DFT results

Experiment gives O2Ti (anatase, I41/amd) at ambient pressure a highest zone-centre phonon of 639 cm⁻¹ (powder, Raman).
Task: estimate the DFT-PBEsol result for anatase O<sub>2</sub>Ti (under an applied pressure of 5 GPa) (remark: without LO-TO splitting).
Answer: maximum zone-center phonon frequency (no LO-TO splitting) 640 cm-1

Q: What does DFT (LDA) give for CuKTe (#129) (remark: doubtful)?
A: The static dielectric constant is 12.2.

Q: What does GW (G0W0 from PBE) give for hexagonal Li3P (P63/mmc) (-1% biaxial strain in the (0001) plane)?
A: The computed band gap is 1.41 eV.

Task: estimate the PET-OMAD-S (machine-learned potential) result for S<sub>3</sub>Sr<sub>4</sub>Te (#221).
Answer: mean atomic volume 29.2 A^3/atom

Q: What does DFT-r2SCAN give for Hf<sub>2</sub>Ni<sub>3</sub>S<sub>2</sub> (#166)?
A: The bulk modulus is 147 GPa.

Q: What does DFT-r2SCAN give for B2 AgSc?
A: The resistivity ρ at 300 K is 18.9 uOhm cm.

Q: What does DFT-PBEsol give for CN<sub>2</sub>Ta<sub>2</sub>Ti (#187)?
A: The heat of formation is -1.07 eV per atom.

Q: What does vdW-DF2 give for HNPb<sub>2</sub> (#166)?
A: The density of states N(E) averaged over approximately E<sub>F</sub> ± 0.2 eV is 0.167 states/eV per atom, the average band velocity magnitude at E<sub>F</sub> is 5.148 10⁵ m/s, the Voigt–Reuss–Hill shear modulus is 19.82 GPa, the Hill-averaged Young's modulus is 51.15 GPa, the elastic constant C<sub>11</sub> is 80.72 GPa and the elastic constant C<sub>12</sub> is 28.99 GPa.

Q: What does DFT-PBEsol give for matlockite (ClFPb) (#129)?
A: The elastic constant C<sub>33</sub> is 70.69 GPa, the elastic constant C<sub>44</sub> is 20.66 GPa, the isotropic Poisson ratio (VRH) is 0.336, the polycrystalline longitudinal elastic wave velocity v<sub>l</sub> is 3.423 km s⁻¹, the polycrystalline transverse sound velocity is 1.701 km s⁻¹ and the elastic Debye temperature θ<sub>D</sub> is 210.2 K.

Q: What does PET-OMAD-S (machine-learned potential) give for beta-Li<sub>3</sub>Sb?
A: The bulk modulus is 33 GPa.

In experiments on unstrained CaMg2Sb2 (Al2CaSi2 type, P-3m1), a = 4.66, c = 7.58 Å (X-ray diffraction) and the density is 3.95 g/cm³ (direct density measurement).
Q: What does DFT-PBEsol give for CaMg<sub>2</sub>Sb<sub>2</sub> (#164) ((0001) plane strained biaxially by -1.5%)?
A: The lattice constant a is 4.573 angstrom, the c-axis lattice parameter is 7.538 angstrom, the ρ is 4.040 g/cm^3, the average nearest-neighbour interatomic distance is 2.893 angstrom, the minimum first-shell distance around Sb is 2.814 angstrom and the maximum distance from Sb to its first-shell neighbors is 3.208 angstrom.

Q: What does DFT-r2SCAN give for scheelite-type BaMoO<sub>4</sub> (#88) (under an applied pressure of 12 GPa)?
A: The electron effective mass m* is 1.96 m_e.

As measured, ZnSe0.5Te0.5 (alloy, F-43m) has a band gap of 2.12 eV.
Q: What does PBE0@PBE give for SeTeZn<sub>2</sub> (#160)?
A: The computed band gap is 2.15 eV.

Task: estimate the DFT-PBEsol result for Heusler TiPd2Sn (Fm-3m) (remark: doubtful: the cell is unstable against strain in DFT).
Answer: elastic constant C<sub>11</sub> 151.9 GPa, elastic constant C<sub>12</sub> 175.8 GPa and elastic constant C<sub>44</sub> 74.04 GPa

Task: estimate the DFT-r2SCAN result for C<sub>3</sub>Hf<sub>2</sub>Zr (#164).
Answer: density of states N(E) averaged over approximately E<sub>F</sub> ± 0.2 eV 0.123 states/eV per atom, ħω_p (directional average) 3.536 eV, in-plane Drude plasma frequency 3.543 eV, free-carrier plasma energy in the c direction 3.522 eV, direction-averaged ρλ 28.84 10⁻¹⁶ Ω m² and ρ<sub>0λ</sub> within the basal plane 28.78 10⁻¹⁶ Ω m²

Experimentally, Hf (P63/mmc) has a Young's modulus of 137.29 GPa (298 K) and a Poisson's ratio of 0.3 (97.0 wt% Hf, 2.8 wt% Zr). Experimentally, Hf (hcp, P63/mmc) has a shear modulus of 55.8 GPa.
Q: What does PET-OMAD-S (machine-learned potential) give for Hf (#225)?
A: The Voigt–Reuss–Hill shear modulus is 29.95 GPa, the Hill-averaged Young's modulus is 82.37 GPa, the elastic constant C<sub>11</sub> is 124.7 GPa, the elastic constant C<sub>12</sub> is 102.7 GPa, the elastic constant C<sub>44</sub> is 56.91 GPa and the isotropic Poisson ratio (VRH) is 0.375.

Measurements on unstrained PbSe (rocksalt, Fm-3m) find a smallest direct gap of 0.29 eV (300 K).
Task: estimate the DFT-PBE result for rock-salt PbSe (Fm-3m) (+2.25% biaxial strain in the (001) plane, other dimensions held).
Answer: computed minimum direct band gap 0.433 eV

Task: estimate the DFT-PBEsol result for FeTi<sub>2</sub> (#140).
Answer: elastic constant C<sub>33</sub> 270.2 GPa, elastic constant C<sub>44</sub> 23.11 GPa and isotropic Poisson ratio (VRH) 0.430

Task: estimate the PBE+SOC result for Hf<sub>2</sub>Pd (#139) ((001) plane strained biaxially by +1%).
Answer: density of states N(E) averaged over approximately E<sub>F</sub> ± 0.2 eV 0.573 states/eV per atom and average band velocity magnitude at E<sub>F</sub> 4.920 10⁵ m/s

Experimentally, PtSbY (F-43m) at ambient pressure has a = 6.516 Å (diffraction).
Task: estimate the DFT-PBEsol result for half-Heusler PtSbY (under an applied pressure of 0.5 GPa).
Answer: lattice constant a 6.519 angstrom, ρ 9.727 g/cm^3, average nearest-neighbour interatomic distance 2.823 angstrom, minimum first-shell distance around Y 2.823 angstrom, maximum distance from Y to its first-shell neighbors 2.823 angstrom and relative change in volume ΔV/V<sub>0</sub> -0.435 %

Q: What does DFT-PBEsol give for GaAlSb2 (R3m) (remark: without LO-TO splitting)?
A: The maximum zone-center phonon frequency (no LO-TO splitting) is 317 cm-1.

Measurements on unstrained OZn (P63mc) find a band gap of 3.37 eV (powder, 10 K, photoluminescence).
Task: estimate the DFT-PBEsol result for wurtzite OZn ((0001) plane strained biaxially by -1%).
Answer: computed minimum direct band gap 0.707 eV

Task: estimate the DFT-r2SCAN result for AlAs<sub>3</sub>Ga<sub>2</sub> (#119) (uniaxial strain ε = +1.5% along [100]).
Answer: hole conductivity effective mass (directional harmonic mean) 0.165 m_e, energy difference ΔE with respect to the unstrained lattice 1.929 meV/atom and applied uniaxial stress (σ > 0 for tension) 1.786 GPa

Q: What does PW91 give for antifluorite Na2S (Fm-3m) (+3% biaxial strain in the (110) plane, other dimensions held)?
A: The energy difference ΔE with respect to the unstrained lattice is 6.877 meV/atom and the mean biaxial stress (tension positive) is 1.801 GPa.